With DFT-PBE, we obtain for the (11-20) face of β-potassium bismuth sulfide (8.3 Å thick film) a computed electronic band gap of 2.08 eV. In the lab, bulk KBiS2 (R-3m) shows a band gap of 1.55 eV (powder, diffuse reflectance).
With DFT (LDA), we obtain for the (001) surface of α-cristobalite GeO2 in P41212 (9.1 Å film) a computed electronic band gap of 2.37 eV. Measurements on bulk GeO2 (rutile, P42/mnm) find an optical gap of 5.35 eV (direct-allowed transition).
With HSE06@PBE, we obtain for monoclinic Be3STe2 in Cc a computed electronic band gap of 2.64 eV.
Calculations on WMoS2Te2 in Cm with r2SCAN+D3(BJ) yield a computed electronic band gap of 1.00 eV.
With r2SCAN+D3(BJ), we obtain for tetragonal GeHf2O8Si in I-4 a computed electronic band gap of 5.27 eV.
Calculations on hexagonal titanium monoxide (TiO) in P-6m2 with DFT-PBEsol yield a computed electronic band gap of 0.00 eV.
Calculations on the (110) face of orthorhombic PtSn4 in Ccce (5.6 Å thick film) with DFT-r2SCAN yield a computed electronic band gap of 0.00 eV. In experiments on bulk PtSn4 (orthorhombic PtSn4 type, Ccce), the band gap is 0 eV (metallic, no gap).
With DFT (LDA), we obtain for the (11-20) face of rhombohedral Al3AsGaP3 in R3m (9.7 Å thick film) a computed electronic band gap of 0.81 eV.
With SCAN, we obtain for the (010) face of monoclinic chromium(II) fluoride (CrF2) in P2_1/c (11.6 Å thick film) a computed electronic band gap of 0.00 eV.
With DFT-HSE06, we obtain for antiperovskite Sr3PbO in Pm-3m a computed electronic band gap of 0.20 eV.
Calculations on TaSi3C4 in P3m1 with r2SCAN+rVV10 yield a computed electronic band gap of 0.00 eV.
With HSE06@PBE, we obtain for the (0001) face of rhombohedral yttrium oxyfluoride in R-3m (12.5 Å thick film) a computed electronic band gap of 6.35 eV. Experiment gives bulk YOF (R-3m) a band gap of 7.2 eV (powder).
With PBE+D3(BJ), we obtain for GaTeCl in Pnnm a computed electronic band gap of 2.15 eV.
With DFT-PBEsol, we obtain for the (101) surface of AgAu in P4/mmm (7.0 Å film) a computed electronic band gap of 0.00 eV.
Calculations on a nanosheet of monoclinic AgBr4Ga in C2/m (layer number N = 1) with HSE06@PBE yield a computed electronic band gap of 2.62 eV.
With DFT-PBE, we obtain for the (101) face of tetrataenite (FeNi) (8.1 Å thick film) a computed electronic band gap of 0.00 eV.
With HSE06@PBE, we obtain for the (0001) face of alpha-quartz beryllium fluoride in P3_121 (7.0 Å thick film) a computed electronic band gap of 9.45 eV.
With HSE06@PBE, we obtain for AgP2 in P21/c a computed electronic band gap of 1.26 eV.
With HSE06@PBE, we obtain for a sheet of Mo3SSe5 in Cm (3 layers) a computed electronic band gap of 1.31 eV.
Calculations on the (100) face of laurionite-type BrHOPb (7.3 Å thick film) with HSE06@PBE yield a computed electronic band gap of 3.88 eV.
Calculations on the (110) face of orthorhombic Ni5Pt in Pmmm (4.2 Å thick film) with DFT-PBE yield a computed electronic band gap of 0.00 eV.
Calculations on the (010) face of orthorhombic HgPb3SeTe3 in Amm2 (6.1 Å thick film) with rSCAN yield a computed electronic band gap of 0.68 eV.
With PBE0@PBE, we obtain for orthorhombic CdO3Zn2 in Imm2 a computed electronic band gap of 2.36 eV.
Calculations on monoclinic HfS4Zr in P2/m with PBE0+D3(BJ) yield a computed electronic band gap of 2.14 eV.
Calculations on normal spinel magnesium aluminate with HSE06@PBE yield a computed electronic band gap of 6.84 eV.
Calculations on the (110) face of tetragonal rutile tin dioxide (6.8 Å thick film) with HSE06@PBE yield a computed electronic band gap of 2.72 eV. Measurements on bulk SnO2 (tetragonal, P42/mnm) find a band gap of 3.6 eV.
With HSE06@PBE, we obtain for the (100) face of monoclinic gallium oxide (5.9 Å thick film) a computed electronic band gap of 4.16 eV. Measurements on bulk Ga2O3 (β, C2/m) find an optical gap of 4.7 eV (single crystal, (100) face, UV transmission).
Calculations on the (110) face of stishovite (silica) (14.8 Å thick film) with HSE06@PBE yield a computed electronic band gap of 5.90 eV. In the lab, bulk SiO2 (P42/mnm) shows an optical gap of 8.75 eV (single crystal, 290 K, optical absorption threshold).
Calculations on monoclinic indium(III) bromide (InBr3) in C2/m with PBE+D3(BJ) yield a computed electronic band gap of 2.40 eV.
With HSEsol, we obtain for the (100) surface of Sc3In2N5 in C2/m (4.6 Å film) a computed electronic band gap of 0.00 eV.
Calculations on monoclinic Cs2Hg2S3Sb2Se3 in Cm with DFT (LDA) yield a computed electronic band gap of 0.91 eV.
With DFT-PBE, we obtain for the (010) surface of Pt4GeSi in C2/m (4.0 Å film) a computed electronic band gap of 0.00 eV.